DFT results

SnPb₄Ge₅ (space group R3m)
functional: DFT (PBEsol)
lowest zone-centre optic mode frequency (negative when imaginary): 22.21 1/cm

Au2SiSe3 (space group Cmc21), on the lattice of Au2SiS3
functional: rVV10
remark: without LO-TO splitting
highest Γ-point phonon frequency: 425 1/cm

Zr₂Zn₃In (space group Pmm2)
functional: SevenNet-0 (machine-learned potential)
lowest zone-centre optic mode frequency (negative when imaginary): 59.56 1/cm

Be2CdZnSe4 (space group Amm2)
functional: DFT (r2SCAN)
harmonic average of the effective mass of holes over crystal directions: 0.379 m0

TiAgZnCd (space group P4mm)
functional: optB86b-vdW
D(E) averaged from about 0.2 eV below to about 0.2 eV above E_F: 0.708 states/eV per atom
mean magnitude of the group velocity on the Fermi surface: 3.992 10⁵ m/s

ZnTe, -0.8% uniaxial strain along [111]
functional: PET-MAD-S 1.6 (machine-learned potential)
atomic volume: 28.4 Å3/atom
experimental value: unstrained ZnTe (F-43m): volume 28.22 Å³/atom (diffraction)

LiMnCl₆ (space group C2/m)
functional: PBEsol+DMFT
largest screened d-shell local moment in the paramagnetic phase: 3.164 μ_B
largest equal-time local magnetic moment of any d shell: 3.402 μ_B

Ba3TiSe5 (space group I4/mcm)
functional: DFT (PBEsol)
harmonic average of the effective mass of holes over crystal directions: 0.465 m0
G_Hill: 21.87 GPa
Young's modulus (Voigt–Reuss–Hill average): 55.01 GPa
second-order elastic constant C11: 55.65 GPa
second-order elastic constant C12: 22.46 GPa

Ge2SeTe (space group R3m), +3% uniaxial strain along [1-100]
functional: r2SCAN+rVV10
cell parameter along the c axis: 23.65 angstrom
theoretical density: 5.402 g/cc
mean nearest-neighbour distance: 2.675 angstrom
minimum first-shell coordination distance d_min of Ge: 2.596 angstrom
distance from germanium to the furthest atom in its first coordination sphere: 2.794 angstrom
average transverse strain: -1.045 %

Sc2PbTiO6 (space group R3), +3.6% biaxial strain in the (0001) plane, other dimensions held
functional: HSE06+BSE
binding energy E_b of the lowest-energy direct exciton: 0.624 eV
first bright exciton energy E_X: 3.322 eV
real part of the complex refractive index at 589 nm with excitonic effects: 2.452

LaNiAs (space group P6₃/mmc)
functional: hybrid DFT (HSE06)
atomic volume: 20.3 Å3/atom

ScMo₅ (space group C2/m), at 12 GPa
functional: DFT (r2SCAN)
a-axis lattice constant: 9.973 angstrom
unit-cell parameter b: 3.128 angstrom
cell parameter along the c axis: 6.254 angstrom
theoretical density: 9.418 g/cc
mean nearest-neighbour distance: 2.671 angstrom
minimum first-shell coordination distance d_min of Sc: 2.767 angstrom

Nb₇Au (space group P4/mmm)
functional: LDA (VWN)
D(E) averaged from about 0.2 eV below to about 0.2 eV above E_F: 0.911 states/eV per atom

B20 PtAl (space group P2₁3), +2.25% shear strain between [110] and [001]
functional: r2SCAN-L
D(E) averaged from about 0.2 eV below to about 0.2 eV above E_F: 0.220 states/eV per atom
elastic strain energy: 1.747 meV atom⁻¹
σ_shear: 1.671 GPa

Zn₄Cu (space group I4/mmm), on the lattice of Pt4Cu
functional: WC
D(E) averaged from about 0.2 eV below to about 0.2 eV above E_F: 0.296 states/eV per atom

Au8OF6 (space group R-3)
functional: hybrid DFT (HSE06)
lowest zone-centre optic mode frequency (negative when imaginary): -26.23 1/cm

CuAu₂AsSe₄ (space group I4̄2m)
functional: DFT (PBEsol)
heat of formation: 0.04 eV/atom

Hf₃Pb (space group Cmcm)
functional: DFT (r2SCAN)
bulk modulus: 113 GPa

Sr₂Ir₂AlSi (space group P4mm), -4.5% biaxial strain in the (001) plane
functional: MACE-MPA-0 (machine-learned potential)
elastic strain energy: 41.21 meV atom⁻¹
avg. in-plane stress (+ = tension): -5.638 GPa

Y₃C₂ (space group R3̄m)
functional: DFT-LDA
lowest zone-centre optic mode frequency (negative when imaginary): 77.37 1/cm

CsAgI₂ (space group P4/nmm)
functional: SevenNet-0 (machine-learned potential)
atomic volume: 44.7 Å3/atom

Ag5Sn (space group P-62m)
functional: hybrid DFT (HSE06)
D(E) averaged from about 0.2 eV below to about 0.2 eV above E_F: 0.278 states/eV per atom

In₂SnS (space group I4̄2d)
functional: DFT (r2SCAN)
remark: without LO-TO splitting
highest Γ-point phonon frequency: 224 1/cm

PtPd2Au (space group P4/mmm)
functional: PET-MAD-S 1.6 (machine-learned potential)
remark: without LO-TO splitting
highest Γ-point phonon frequency: 196 1/cm